When AlS [R-3m, rhombohedral] is calculated with HSE06+D3, the calculated least direct gap is 3.21 eV, the density is 2.34 g/cm³ and the energy above competing phases is 86 meV/atom.
We ran r²SCAN on Ni3In2Sb [P6/mmm] and found that its formation energy is -0.17 eV per atom.
We ran r2SCAN+U+rVV10 on VWO4 [Pc, monoclinic] and found that its bulk modulus is 225 GPa.
When Tb3Al [Pm-3m] is calculated with GGA-PBEsol, the shear modulus is 35 GPa and the Young's modulus is 86 GPa.
We ran r2SCAN+U on ZrTiV2O6 [R3, rhombohedral] and found that its calculated least direct gap is 1.41 eV and its calculated band gap with spin-orbit coupling is 1.29 eV.
When CoRu3Sb9Te3 [R3, rhombohedral] is calculated with r2SCAN, from the elastic constants, the longitudinal sound speed of a polycrystal is 4.87 km/s, the shear sound speed of a polycrystal is 2.90 km/s and the Debye temperature from the elastic constants is 327 K.
We ran r2SCAN+rVV10 on LuGeSe3 [P-31m, trigonal] and found that its formation energy is -1.17 eV per atom.
We ran r2SCAN+rVV10 on a (211) slab of CdZrSnS4 [Imma, orthorhombic] and found that its surface energy is 0.39 J/m².
We ran r²SCAN on Ba3LaAlTiO8 [Pc, monoclinic] (temperature: 300) and found that its lattice thermal conductivity in r2SCAN at 300 K in the best direction is 1.34 W/(m K), its mean lattice thermal conductivity with one isotope of each element at 300 K by the Boltzmann equation in r2SCAN is 1.22 W/(m K), its share of the heat-carrying phonons' scattering that is by four-phonon collisions at 300 K by the Boltzmann equation in r2SCAN is 11.9 %, its free path beyond which half of the heat is carried at 300 K by the Boltzmann equation in r2SCAN is 19.5 nm, its lattice thermal conductivity along a at 300 K by the Boltzmann equation in r2SCAN is 1.12 W/(m K) and its lattice thermal conductivity along b at 300 K by the Boltzmann equation in r2SCAN is 1.34 W/(m K).
We ran r²SCAN on Y4As3Se [Pm-3m, cubic] (spin-orbit: if heavy) and found that its phonon-limited resistivity at 300 K along the best direction in r2SCAN, with any correction for spin-orbit coupling is 19.10 μΩ cm, its ratio of the highest to the lowest resistivity by direction in r2SCAN, with any correction for spin-orbit coupling is 1.00, its phonon-limited resistivity at 77 K by Ziman's formula in r2SCAN, with any correction for spin-orbit coupling is 2.61 μΩ cm, its rise of the phonon-limited resistivity with temperature at 300 K in r2SCAN, with any correction for spin-orbit coupling is 0.367 % per K, its Drude lifetime of the electrons at 300 K is 18.6 fs and its plasma energy in r2SCAN is 3.71 eV.
When InGaTeSe [R3m, rhombohedral] is calculated with HSE06+D3, the formation energy is -0.49 eV per atom.
We ran GGA-PBEsol on RbGaSi7Te12 [P1, triclinic] and found that its calculated least direct gap is 1.75 eV and its calculated band gap with spin-orbit coupling is 1.64 eV.
When Ti2MoC2N [P-3m1] is calculated with r²SCAN, the formation energy is -0.99 eV per atom.
We ran r²SCAN on MgPtF6 [R-3, rhombohedral] and found that its net magnetic moment is 0.00 μB per atom.
When ScNi2Cu2Zn [Cmmm, orthorhombic] is calculated with GGA-PBEsol, the bulk modulus is 147 GPa.
When a (001) slab of Sr4Ta3VO12 [P4/mnc, tetragonal] is calculated with r²SCAN, the surface energy is 1.23 J/m².
When InGa7N8 [Cm, monoclinic] is calculated with r²SCAN, the bulk modulus is 187 GPa.
We ran AMSET (r2SCAN's bands fitted to HSE06's, with spin-orbit coupling) on BaHgGeSe4 [Ama2, orthorhombic] and found that its mobility of holes at 300 K by AMSET is 9 cm²/(V s), its Seebeck coefficient with 10¹⁹ holes per cm³ at 300 K by AMSET is 299 μV/K, its mobility of holes at 300 K by AMSET along the second-best axis is 7 cm²/(V s), its rate at which polar phonons scatter holes in the pure crystal at 300 K is 237.5 per ps, its share of polar phonons in the pure crystal's scattering of holes at 300 K is 99 % and its conductivity with 10¹⁹ holes per cm³ at 300 K by AMSET is 36 S/cm.
When CdBr [P63/mmc, hexagonal] (temperature: 300) is calculated with r2SCAN+rVV10, the lattice thermal conductivity along c at 300 K by the Boltzmann equation in r2SCAN is 0.65 W/(m K).
When Zn3SiAs2Se2 [P-4m2, tetragonal] (temperature: 300, grain: 20) is calculated with Boltzmann equation in r2SCAN, the mean lattice thermal conductivity at 300 K by the Boltzmann equation in r2SCAN is 15.77 W/(m K), the lattice thermal conductivity in its worst direction at 300 K by the Boltzmann equation in r2SCAN is 12.35 W/(m K), the ratio of the best direction's lattice thermal conductivity to the worst's at 300 K by the Boltzmann equation in r2SCAN is 1.41, the mean width of the phonons, as a share of their frequency, at 300 K by the Boltzmann equation in r2SCAN is 0.79 %, the share of the lattice thermal conductivity that is tunnelling between modes at 300 K by the Boltzmann equation in r2SCAN is 0.65 % and the mean lattice thermal conductivity in r2SCAN at 300 K in grains of 20 nm is 3.51 W/(m K).
We ran r²SCAN on a (310) slab of Y5SiS4 [I4/m, tetragonal] and found that its work function is 2.58 eV.
We ran HSE06 on AlSb and found that its volume is 29.4 Å³ per atom. As measured, it has a volume of 28.86 Å³/atom (diffraction).
When YCoSn [Pnma, orthorhombic] is calculated with r²SCAN, the density is 7.00 g/cm³, the energy above competing phases is 66 meV/atom, the cohesive energy is 4.54 eV/atom and the states at Fermi level is 0.53 per eV per atom.
When ScAlCO [R-3m, rhombohedral] (start: r²SCAN, carriers: electrons) is calculated with G0W0 from r2SCAN, with spin-orbit coupling where it matters, averaged at 300 K, over all directions, the mean electron mass by G0W0 is 0.43 mₑ.